Formula & Symmetry & Theory & Result & measured \\
\hline
tin bismuth antimonide (SnBi3Sb6) & No. 160 & r2SCAN+rVV10 & shear modulus 17 GPa; Young's modulus of elasticity 43 GPa & - \\
yttrium sulfide (Y2S3) & No. 70 & r2SCAN+rVV10 & cell volume per atom 26 Å³/atom & Y2S3 (P21/m): volume = 23.57 Å³/atom (293 K, diffraction) \\
tin oxide (SnO2) & No. 62 & HSE06 & cell volume per atom 13 Å³/atom & SnO2 (P42/mnm): volume = 11.92 Å³/atom (diffraction) \\
tungsten rhenium nitride (WRe2N) & No. 187 & r2SCAN & formation energy per atom -0.2 eV/atom & - \\
KNi2CoO6 & Cmcm & r2SCAN+U & ρ_calc 4.03 g/cc; signed distance to the hull of all other phases (positive above) -29 meV atom⁻¹ & - \\
zinc indium tin nitride (ZnIn4SnN6) & No. 4 & r2SCAN+rVV10 & cell volume per atom 15 Å³/atom & - \\
AgSb2As & P4mm & G₀W₀@r2SCAN & inelastic lifetime τ of 2 eV electrons in the G0W0 approximation 7.3 fs; inelastic mean free path (IMFP) of 2 eV electrons from G₀W₀ 8.2 nm; inelastic mean free path (IMFP) of 5 eV electrons from G₀W₀ 2.4 nm; G0W0 quasiparticle lifetime of holes 2 eV below the Fermi level 6.5 fs; hole IMFP at 2 eV (G0W0) 6.6 nm & - \\
KGeTaO5 & No. 15 & GW (G₀W₀@r2SCAN) & calculated E_gap 5.7 eV & - \\